Computed values

According to DFT (PBEsol), tetragonal K3ZnCl5 (space group I4/mcm, tetragonal) has a calculated band gap Eg of 4.19 eV.

At the HSE06@PBE level, rhombohedral lithium niobate (space group R3c, rhombohedral) shows a calculated band gap Eg of 5.45 eV. Experimentally, LiNbO3 (R3c) has a band gap of 4.0 eV (approximate).

According to DFT (PBE), hexagonal TiSiC2 (space group P63mc, hexagonal) (-3% uniaxial deformation along [1-100]) has a calculated band gap Eg of 0.86 eV.

According to DFT-LDA, orthorhombic BaPbZr2O6 (space group Pmm2, orthorhombic) (-2.4% uniaxial deformation along [100]) has a calculated band gap Eg of 3.28 eV.

At the DFT (PBE) level, fluorite CdF2 (space group Fm-3m) (on the lattice of CaF2) shows a calculated band gap Eg of 2.86 eV. Experiment gives unstrained CdF2 (cubic fluorite, Fm-3m) a band gap of 8.0 eV.

According to HSE06@PBE, rhombohedral sodium niobate (space group R3c, rhombohedral) (-1.5% uniaxial deformation along [0001]) has a calculated band gap Eg of 4.65 eV. Experiment gives unstrained NaNbO3 (perovskite, Pbcm) a band gap of 3.3 eV.

According to rSCAN, trigonal TiTa3C4 (space group P3m1, trigonal) has a calculated band gap Eg of 0.00 eV.

At the HSE06@PBE level, rhombohedral LaAlO3 (space group R-3c) (+3% biaxial strain in the (0001) plane) shows a calculated band gap Eg of 6.08 eV. In the lab, unstrained LaAlO3 (perovskite, R-3c) shows a band gap of 5.6 eV.

According to HSE06 hybrid DFT, theophrastite (H2NiO2) has a calculated band gap Eg of 4.64 eV. In experiments on H2NiO2 (P-3m1), the band gap is 3.5 eV (powder, UV-Vis diffuse reflectance edge).

According to DFT-LDA, monoclinic Co4NiSi10 (space group C2/m, monoclinic) has a calculated band gap Eg of 0.00 eV.

At the B3LYP level, Al3As2Sb (space group Imm2) (+3.38% shear strain between [100] and [001]) shows a calculated band gap Eg of 2.46 eV.

At the DFT (PBEsol) level, trigonal HfZrNbN3 (space group P-3m1, trigonal) (+3% (0001) biaxial strain) shows a calculated band gap Eg of 0.00 eV.

According to DFT (PBEsol), clinoenstatite (magnesium metasilicate) (space group P21/c, monoclinic) (+1.6% (010) biaxial strain) has a calculated band gap Eg of 4.56 eV. When unstrained MgSiO3 (enstatite, Pbca) is measured, the band gap is 8.8 eV (300 K, normal-incidence specular reflectance).

According to DFT-LDA, rhombohedral Zn5S3Se2 (space group R3m, rhombohedral) (+1.2% uniaxial deformation along [1-100]) has a calculated band gap Eg of 1.40 eV.

According to DFT-LDA, ZrNi2Sb (space group P63/mmc) has a calculated band gap Eg of 0.00 eV.

According to HSE06@PBE, monoclinic SnGeSi2O8 (space group C2, monoclinic) has a calculated band gap Eg of 5.28 eV.

At the vdW-DF-C09 level, orthorhombic aluminum tantalate (space group Cmc21, orthorhombic) shows a calculated band gap Eg of 3.24 eV.

At the TPSS level, hexagonal boron nitride (-1.5% (0001) biaxial strain) shows a calculated band gap Eg of 3.80 eV. In the lab, unstrained BN (h-BN, P63/mmc) shows a band gap of 5.9 eV (approximate).

At the HSEsol level, beta-tridymite silica shows a calculated band gap Eg of 7.16 eV. Measurements on SiO2 (phase not stated) find a band gap of 8.6 eV (bulk).

At the DFT-LDA level, C15 CaAl2 (space group Fd-3m) (at 0.5 GPa) shows a calculated band gap Eg of 0.00 eV.

According to rev-vdW-DF2, W2Mo2Se3Te5 (space group P3m1) (+2.25% shear strain between [1-100] and [0001]) has a calculated band gap Eg of 0.55 eV.

According to DFT (PBEsol), tetragonal FeMnCdPb (space group P4mm, tetragonal) (P = 3 GPa) has a calculated band gap Eg of 0.00 eV.

At the HSE06@PBE level, rhombohedral InGa3O6 (space group R-3, rhombohedral) shows a calculated band gap Eg of 3.69 eV. Experiment gives (In0.25Ga0.75)2O3 (alloy) a band gap of 4.55 eV (film).

According to PBE+D3, hexagonal K2SeO (space group P63mc, hexagonal) (uniaxial ε_[0001] = +1.6%, ε⊥ = 0) has a calculated band gap Eg of 0.94 eV.